DFT results

SrSbO2Cl in P21/m | HSE06 hybrid DFT | cell volume per atom: 21.6 Å3/atom
SrFe2PAs in I4mm, substitutional tin on the arsenic site (SnAs), substituted fraction x = 1/5 | HSE06 hybrid DFT | energy of substitution: 1.84 eV
Ruddlesden–Popper Li2SrTa2O7 in I4/mmm, substitutional fluorine on the oxygen site (FO) (5-fold site), substituted fraction x = 1/14 | r2SCAN meta-GGA | lattice constant a: 3.969 Å | c-axis lattice parameter: 17.88 Å | average bond length at the dopant site (5 nearest neighbors): 2.099 Å | change in average atomic volume: -0.582 %
anticotunnite lithium oxide, (010) facet, 6.2 Å thick | r2SCAN meta-GGA | computed E_gap: 2.96 eV; vs observed: bulk Li2O (Fm-3m): band gap = 8.0 eV (single crystal)
Mg2Rh in I4/mmm, (110) surface, 11.2 Å film | WC (remark: doubtful: it includes the strain energy of another functional's geometry) | surface energy: 1.45 J m-2
PuSbTe in P4/nmm, (100) facet, 8.5 Å thick | DFT (PBEsol) | computed E_gap: 0.00 eV
Co-Pt-Al compound CoPt2Al in I4/mmm, substitutional tin on the aluminum site (SnAl), substituted fraction x = 1/8 | r2SCAN meta-GGA | mean density of states in a window of roughly ±0.4 eV centred on E_F: 0.285 states/eV per atom | DOS spin polarization near E_F: -19.77 % | M_tot per cell: 17.47 Bohr magnetons | highest spin magnetic moment among all atomic sites: 2.030 Bohr magnetons
ordered YAs0.2Sb0.8 in I4/mmm, (100) facet, 8.6 Å thick | r²SCAN+SOC (remark: doubtful: it includes the strain energy of another functional's geometry) | surface energy: 1.13 J m-2
Mg2NF in I41/amd, (001) facet, 7.5 Å thick | r2SCAN meta-GGA | EA: 1.87 eV
beta-lead(II) oxide, substitutional tantalum on the lead site (TaPb), substituted fraction x = 1/16 | r²SCAN+rVV10 | computed maximum bandgap in the neighbourhood of the Fermi energy: 1.164 eV | computed HOMO-LUMO gap: 0.000 eV; vs observed: undoped PbO (Pbcm): band gap = 2.7 eV (at an unstated temperature)
IrPdNi2Si2 in P4mm, neutral Ni vacancy, 24-atom cell, from the pure elements | DFT (PBEsol) | E_f: 1.37 eV
K2NaScF6, (100) film, about 12 Å thick | DFT (PBEsol) | lattice constant a: 5.931 Å | b: 8.550 Å | avg. NN distance r_NN: 2.123 Å | thickness excluding van der Waals radii: 11.11 Å